At the HSE level, Br2CaClPb2Sb [P4/mmm] shows a volume of 34 Å³ per atom.
At the GGA-PBEsol level, ScZrGe [P4/nmm] shows a room-temperature resistivity of 48 uOhm cm.
According to r²SCAN, Cu2HgSiS4 [I-42m] has a volume of 19 Å³ per atom.
At the MGGAC level, BrPbTeTl [R3m] shows a directionally averaged hole effective mass (harmonic mean) of 0.363 mₑ.
According to GGA-PBEsol, HfO3Sr [Cmcm] has a volume of 13 Å³ per atom.
According to M06-SX, AsIn3Sb2 [I-4m2] has a theoretical VBM–CBM gap of 0.2 eV.
According to GGA-PBEsol, InLaScZn [F-43m] has a formation energy of -0.4 eV/atom.
At the evGW0@PBEsol level, BiNa2O4Y [P2/m] (under 7.5 GPa) shows a theoretical minimum direct energy gap of 3.816 eV.
At the GW (G₀W₀@r2SCAN) level, CdSSeZn [Pmm2] shows a theoretical minimum direct energy gap of 2.142 eV. Measurements on Cd0.5Zn0.5S0.5Se0.5 (wurtzite, P63mc) find a band gap of 2.43 eV (film, 300 K, optical transmission).
According to GGA-PBEsol, AgMgScTe3 [Cm] has a formation energy of -0.7 eV/atom.
At the EV93 level, Cs2HgPo2 [C2/m] (under uniaxial strain of +1% in the [001] direction) shows a theoretical VBM–CBM gap of 1.2 eV.
At the PET-MAD-S 1.6 (machine-learned potential) level, NPdTi2 [P63/mmc] shows a lowest zone-centre optic mode frequency (negative when imaginary) of 59.67 cm^-1.
At the r²SCAN level, HfZr5Al3N3 [Cm] shows a theoretical VBM–CBM gap of 0.0 eV.
According to GGA-PBEsol, Nb7Ta [P4/mmm] has a theoretical VBM–CBM gap of 0.0 eV.
At the HISS+SOC level, BrClI2La4O4 [I4mm] shows a theoretical VBM–CBM gap of 5.0 eV.
At the HSE level, BeMg2Se3 [Cc] (same cell size and shape as Mg2BeS3) shows a theoretical VBM–CBM gap of 3.5 eV.
According to MACE-MPA-0 (machine-learned potential), Ca3GaO [Pm-3m] (biaxial ε∥ = -1.6%, (001) plane) has a lowest zone-centre optic mode frequency (negative when imaginary) of 93.43 cm^-1.
According to r2SCAN+SOC, CuRu4Ta3 [Pmmm] (+4.5% [001] uniaxial strain, lateral dimensions fixed) has an electronic DOS in a window of about ±0.2 eV centered on the Fermi energy of 0.292 states/eV per atom, a total energy per atom referenced to zero strain of 33.18 meV atom⁻¹ and a uniaxial stress (tension positive) of 14.99 GPa.
According to PET-OMat-S (machine-learned potential), Ag2CdGeS2Te2 [Fmm2] has a lowest zone-centre optic mode frequency (negative when imaginary) of 21.30 cm^-1.
At the AM05 level, Al3As2Bi5In4 [R3m] (remark: doubtful: it includes the strain energy of another functional's geometry) shows a formation energy of 0.0 eV/atom.
According to mBEEF, Pd2AuIn4 [C2/m] (+1.5% shear strain between [010] and [001]) has an electronic DOS in a window of about ±0.2 eV centered on the Fermi energy of 0.390 states/eV per atom.
At the HISS level, Tl2H2I3Br [Fmm2] shows a theoretical VBM–CBM gap of 3.0 eV.
At the HSE level, Cs2P2Sn [Ibam] shows a lowest zone-centre optic mode frequency (negative when imaginary) of 35.51 cm^-1.
At the mBEEF level, SrGa2B2N [I4/mmm] (at 5 GPa) shows a volume of 13 Å³ per atom.
According to DFT-LDA, Mg4SeTe3 [Cmmm] has a volume of 24 Å³ per atom.
According to Tersoff (force field), wurtzite BeO (biaxial ε∥ = +1.5%, (11-20) plane) has a total energy per atom referenced to zero strain of 5.211 meV atom⁻¹ and a half-trace of the in-plane stress tensor (compression negative) of 7.324 GPa.
According to HSE, C2GaO6Rb [R-3] (same cell size and shape as RbAlC2O6) has a theoretical VBM–CBM gap of 6.0 eV.
At the HISS+SOC level, CaK2O4Pb [P2/m] (remark: doubtful: the k-points may have missed a band edge, or a crossing of bands) shows a theoretical VBM–CBM gap of 3.5 eV.
At the r2SCAN+D3(BJ) level, anatase TiO2 [I41/amd] shows a theoretical minimum direct energy gap of 2.877 eV. Measurements on TiO2 (I41/amd) find a smallest direct gap of 3.5 eV (anatase).
At the HSE level, Al2Nb2Ru5Ti [P4/mmm] shows a theoretical VBM–CBM gap of 0.0 eV.
According to Vashishta (force field), wurtzite InP [P63mc] (-0.75% uniaxial strain along [1-100]) has a volume of 26 Å³ per atom. When unstrained InP (F-43m) is measured, the volume is 25.03 Å³/atom (diffraction).
According to LAK, MgLaNi2Si2 [P-3m1] has a formation energy of -0.6 eV/atom.